| Compound | Space group | System | Method | Remark | Top optical phonon [cm⁻¹] | observed |
|---|---|---|---|---|---|---|
| Ag2ZnPbSe4 | #121 | at a pressure of 3 GPa | optB88-vdW | doubtful: the pseudopotential, basis or grid may have caused an error; without LO-TO splitting | 235 | - |
| Mg2Cd2ZnTe5 | R3m | +2.25% shear strain between [0001] and [1-100] | PBEsol | without LO-TO splitting | 276 | - |
| V6RuPd | Pm-3 | - | PBEsol | without LO-TO splitting | 321 | - |
| NbPd2Al | #123 | - | HSE06 | without LO-TO splitting | 307 | - |
| stannite-type Cu2HgSnSe4 | - | +1.5% shear deformation between [001] and [110] | r2SCAN | without LO-TO splitting | 229 | - |
| In2TiO5 | #63 | - | PET-OMat-S (machine-learned potential) | without LO-TO splitting | 763 | - |
| CdZnSi2P4 | #82 | - | r2SCAN | without LO-TO splitting | 487 | - |
| LiZn2ScO4 | #121 | lattice fixed to that of LiZn2AlO4 | r2SCAN+D3(BJ) | without LO-TO splitting | 654 | - |
| SnSi2Ge3 | #156 | - | PET-OMAD-S (machine-learned potential) | without LO-TO splitting | 375 | - |
| wurtzite BP | - | [0001] axis strained uniaxially by -0.8% | PBEsol | without LO-TO splitting | 809 | unstrained BP (zinc blende, F-43m): highest zone-centre phonon 794 cm⁻¹ (300 K, Raman scattering) |
| Mg2Sn2P3As | #5 | +2.25% biaxial (001) strain at constant perpendicular cell length | PBEsol | without LO-TO splitting | 330 | - |
| Ca3Ag2 | #164 | - | PET-MAD-S 1.6 (machine-learned potential) | without LO-TO splitting | 181 | - |
| Ta2NbPtS8 | #25 | - | rVV10 | without LO-TO splitting | 372 | - |
| L10 FePt | #123 | - | PBEsol | without LO-TO splitting | 240 | - |
| GeSb2Te4 | R3m | -1% biaxial strain in the (0001) plane | rVV10 | without LO-TO splitting | 176 | GeSb2Te4 (alloy, R-3m): highest zone-centre phonon 172.5 cm⁻¹ (film, Raman scattering at 633 nm) |
| InFBrI | #160 | - | r2SCAN+D3(BJ) | without LO-TO splitting | 273 | - |